When B8 Na2 O13 [P2_1/c, monoclinic] is calculated with LDA, the lattice constant a is 8.246 Å, the lattice constant b is 17.544 Å, the lattice constant c is 6.407 Å and the cell angle β is 100.13 degrees.
We ran LDA on hexagonal Pr2O3 and found that its volume is 15.2 Å³ per atom. Experimentally, Pr2O3 (P321) has a volume of 15.40 Å³/atom (diffraction).
We ran BLYP on Ba1 Mn2 Sb2 [I4/mmm, tetragonal] and found that its lattice constant a is 4.464 Å and its lattice constant c is 14.631 Å. As measured, it has a = 4.397, c = 14.33 Å (tetragonal ThCr2Si2-type, single crystal, 300 K, single-crystal XRD).
When eskolaite (Cr2O3) is calculated with rev-vdW-DF2, the bulk modulus is 214 GPa. Experimentally, it has a bulk modulus of 238 GPa (eskolaite (corundum), 298 K, isothermal, K' fixed at 4).